δ-chromium, substitutional Na dopant (12-fold site), on 1 of 32 sublattice sites / r²SCAN+SOC / density of states within about 0.4 eV of the Fermi energy: 0.831 states/eV per atom
Co2La2Mg (010) surface [Immm], film thickness 8.6 Å / PBEsol / density of states within about 0.2 eV of the Fermi energy: 1.205 states/eV per atom
lithium orthoantimonate (Li3SbO4) [P2/c] / r2SCAN / average volume per atom: 9.4 Å^3/atom [measured: volume 9.49 Å³/atom (293 K, diffraction)]
InSbSe2 [R-3m] / r2SCAN / a: 4.202 Å / c-axis lattice parameter: 21.36 Å / crystallographic density D_x: 6.017 g/cm3 / average distance from each atom to its closest neighbor: 2.970 Å / minimum atomic pair distance r_min: 2.929 Å
Zn4RhY [F-43m], Sc substitutional on Y, on 1 of 4 sublattice sites / HSE06 (remark: doubtful: it includes the strain energy of another functional's geometry) / substitution energy E_sub: 0.05 eV
SnPb4SSe4 (100) surface [I4/m], film thickness 14.3 Å / r2SCAN / E_vac − E_CBM: 3.93 eV
AgNa2P [Cmcm], Ca substitutional on Na, on 1 of 16 sublattice sites / PBEsol+D3(BJ) (remark: doubtful: it includes the strain energy of another functional's geometry) / substitution energy E_sub: -0.76 eV
Ag2GeS2Se (110) surface [Cmc2_1], film thickness 6.0 Å / HSE12s / ionisation energy: 6.54 eV
Cu2MgSrSi2 [P-3m1], neutral H interstitial, 24-atom supercell, elemental reference states / HSE06 (remark: doubtful: it includes the strain energy of another functional's geometry) / energy of formation: -0.35 eV
Ba2As [Fm-3m], (110) surface, 16.4 Å film / r2SCAN / average distance from each atom to its closest neighbor: 3.343 Å / slab thickness between the outermost nuclei: 13.92 Å / minimum atomic pair distance r_min: 3.322 Å
MoPt3 [P63/mmc] / LDA (VWN) / theoretical band gap: 0.00 eV
LaOH (11-20) surface [R-3m], film thickness 8.0 Å / PBEsol / ionisation energy: 4.02 eV
ordered W0.875Mo0.125 [Im-3m], neutral W antisite on the Mo site, 32-atom supercell / BEEF-vdW / density of states within about 0.4 eV of the Fermi energy: 0.483 states/eV per atom
Hf3TaSe8, neutral Se vacancy (site 4 of 4) in a sheet, 36-atom cell, from the pure elements / PBEsol / energy of formation: 2.72 eV
InZnNiPd [F-43m] / MACE-MPA-0 (machine-learned potential) (remark: without LO-TO splitting) / highest phonon wavenumber at q = 0 (without LO–TO splitting): 171 cm⁻¹
Ni2Nb2GeSi [P4mm], neutral Nb vacancy (next to 1 Ge, 4 Nb, 4 Ni and 4 Si), 24-atom supercell, elemental reference states / HSE06 (remark: doubtful: it includes the strain energy of another functional's geometry) / energy of formation: 3.50 eV
Cr2MnTeO8 [Cmmm], neutral O vacancy (next to 2 Cr and 1 Te), 24-atom supercell / PBEsol (remark: not the ground state) / density of states within about 0.4 eV of the Fermi energy: 0.389 states/eV per atom / spin polarization ratio near the Fermi energy: 45.66 % / total magnetic moment per cell: 15.7 Bohr magnetons / largest local magnetic moment (spin contribution): 2.391 Bohr magnetons
SnIr2Sc3 [P4/mmm] / PBEsol / lowest optical phonon frequency at Γ (imaginary shown as negative): 63.34 cm⁻¹
SnHfSe4 [P-3m1], vanadium substitutional on Sn, on 1 of 6 sublattice sites / PBEsol (remark: doubtful) / total magnetic moment per cell: 0.131 Bohr magnetons / largest local magnetic moment (spin contribution): 0.161 Bohr magnetons
ZrSc4 (110) surface [I4/m], film thickness 15.2 Å / HISS / work function: 2.99 eV
IrScBaO6 [P312] / r²SCAN+rVV10 / formation energy: -2.11 eV atom⁻¹
TaWVC3 [P3m1] / r2SCAN / average volume per atom: 10.2 Å^3/atom
AgYTe2 [P-42_1m] / PET-OMat-S (machine-learned potential) / formation energy: -0.94 eV atom⁻¹
ZnPt2LaSi [P4/nmm] / vdW-DF-cx / density of states within about 0.4 eV of the Fermi energy: 0.685 states/eV per atom